{"compound": "rhombohedral MgCd2Zn2S5", "space_group": "#160", "system": "at 2 gigapascals", "method": "HSE06+D3(BJ)-ATM", "computed smallest direct gap [eV]": 2.692}
{"compound": "Co3NiSi8", "space_group": "I4/mmm", "method": "revTPSS", "density of states within about 0.4 eV of the Fermi level [states/eV per atom]": 0.253}
{"compound": "tetragonal MnFe2Ni9", "space_group": "#123", "method": "MACE-MPA-0 (machine-learned potential)", "bulk modulus [GPa]": 201}
{"compound": "La2Pd3IrGa4", "space_group": "P4mm", "method": "PET-MAD-S 1.6 (machine-learned potential)", "remark": "without LO-TO splitting", "top optical phonon [cm⁻¹]": 207}
{"compound": "trigonal AlB5N3P3", "space_group": "#156", "method": "rev-vdW-DF2", "volume [Å³ per atom]": 9.7}
{"compound": "trigonal Sc2GaAlN4", "space_group": "#156", "method": "GGA-PBEsol", "lattice constant a [Å]": 3.317, "lattice constant c [Å]": 21.04, "density [g/cm³]": 4.021, "mean distance to the nearest neighbour [Å]": 1.973, "shortest distance from N to its first shell of neighbours [Å]": 1.873, "longest distance from N to its first shell of neighbours [Å]": 2.131}
{"compound": "rhombohedral SnSi3", "space_group": "#160", "system": "uniaxially strained by +1% along [11-20]", "method": "AM05", "energy relative to the unstrained cell [meV/atom]": 0.887, "uniaxial stress, positive in tension [GPa]": 1.188}
{"compound": "monoclinic Cs2PbSe3", "space_group": "#12", "method": "CHGNet 0.3.0 (machine-learned potential)", "volume [Å³ per atom]": 43.1}
{"compound": "orthorhombic Ba2Co3P4", "space_group": "#72", "method": "GGA-PBE", "largest spin moment on one atom [μB]": 0.000}
{"compound": "trigonal In3NAsSb", "space_group": "#156", "system": "(0001) in-plane biaxial strain of +1.6%, no out-of-plane cell relaxation", "method": "r2SCAN meta-GGA", "density of states within about 0.4 eV of the Fermi level [states/eV per atom]": 0.126, "energy relative to the unstrained cell [meV/atom]": 4.970, "mean in-plane stress, positive in tension [GPa]": 1.870}
{"compound": "monoclinic NiPS3", "space_group": "#12", "system": "ε_biax = -1% in the (001) plane", "method": "HSE06 hybrid DFT", "computed smallest direct gap [eV]": 2.953, "largest spin moment on one atom [μB]": 1.452, "experimental value": "unstrained NiPS3 (C2/m): band gap = 1.6 eV; unstrained NiPS3 (monoclinic layered honeycomb, C2/m): ordered moment = 1.05 μB (for Ni, quoted from earlier experiment)"}
{"compound": "Cd3S2Te", "space_group": "C2/m", "system": "+0.75% shear strain between [010] and [100]", "method": "GGA-PBEsol", "mean distance to the nearest neighbour [Å]": 2.691, "shortest distance from S to its first shell of neighbours [Å]": 2.631, "longest distance from S to its first shell of neighbours [Å]": 2.920}
{"compound": "trigonal Ga4Se3S", "space_group": "#156", "system": "ε_biax = -1% in the (0001) plane", "method": "optB86b-vdW", "hole mass (harmonic mean over directions) [m_e]": 0.268}
{"compound": "rhombohedral In2Ga2AlP5", "space_group": "#160", "method": "GGA-PBEsol", "energy of formation [eV per atom]": -0.33}
{"compound": "cubic NaCsGeCl6", "space_group": "#216", "system": "ε_biax = +1.6% in the (110) plane", "method": "CHGNet 0.3.0 (machine-learned potential)", "energy relative to the unstrained cell [meV/atom]": -0.216, "mean in-plane stress, positive in tension [GPa]": 0.292}
{"compound": "rhombohedral TiTaCSi", "space_group": "#160", "system": "at 3 gigapascals", "method": "SevenNet-l3i5 (machine-learned potential)", "volume [Å³ per atom]": 13.1}
{"compound": "tetragonal Ni3Fe", "space_group": "#139", "system": "(001) in-plane biaxial strain of +2.4%, no out-of-plane cell relaxation", "method": "GGA-PBEsol", "mean distance to the nearest neighbour [Å]": 2.494, "shortest distance from Ni to its first shell of neighbours [Å]": 2.494, "longest distance from Ni to its first shell of neighbours [Å]": 2.523}
{"compound": "tetragonal Ag2MnGeSe4", "space_group": "#121", "method": "GGA-PBEsol", "remark": "not the ground state; doubtful", "density of states within about 0.2 eV of the Fermi level [states/eV per atom]": 0.034, "spin polarisation near the Fermi level [%]": 47.50}
{"compound": "trigonal Ba2SrO3", "space_group": "#164", "system": "at 4 gigapascals", "method": "HSE06@PBE", "computed smallest direct gap [eV]": 3.823}
{"compound": "rhombohedral LuInGa2O6", "space_group": "#146", "method": "GGA-PBEsol", "volume [Å³ per atom]": 11.1}
{"compound": "GaBP2", "space_group": "P-4m2", "system": "-3% biaxial strain in the (001) plane", "method": "B3LYP", "computed smallest direct gap [eV]": 2.176}
{"compound": "orthorhombic SrCaZrMnO6", "space_group": "#47", "method": "GGA-PBEsol", "remark": "doubtful", "density of states within about 0.2 eV of the Fermi level [states/eV per atom]": 0.057, "spin polarisation near the Fermi level [%]": 99.80}
{"compound": "orthorhombic Sr6V3MnO14", "space_group": "#38", "method": "PBE+U", "volume [Å³ per atom]": 13.1}
{"compound": "monoclinic Cd2SSe", "space_group": "#8", "system": "Cm-ordered, unlike-pair fraction 56%", "method": "Stillinger-Weber (force field)", "volume [Å³ per atom]": 26.2}